DFT results

YB2C2 (I4/mcm), (101) surface, 8.5 Å film
functional: optB86b-vdW
N(E) within ~0.2 eV of E_F: 0.185 states/eV per atom

La4CuO7 (C2/m), Hf substituting for La (8-fold site), 12.5% Hf
functional: DFT-HSE06
N(E) within ~0.4 eV of E_F: 0.093 states/eV per atom

NbMoSi (Pnma), neutral Mo vacancy, 24-atom cell, from the pure elements
functional: PET-OMAD-S (machine-learned potential)
energy of formation: 1.66 eV

6H-PbI2 (No. 156), 2D sheet, 3 monolayers
functional: PBE0@PBE
calculated band gap E_g: 3.73 eV
experiment: PbI2 (R-3m): band gap 2.8 eV (film, 2 layers, scanning tunnelling spectroscopy)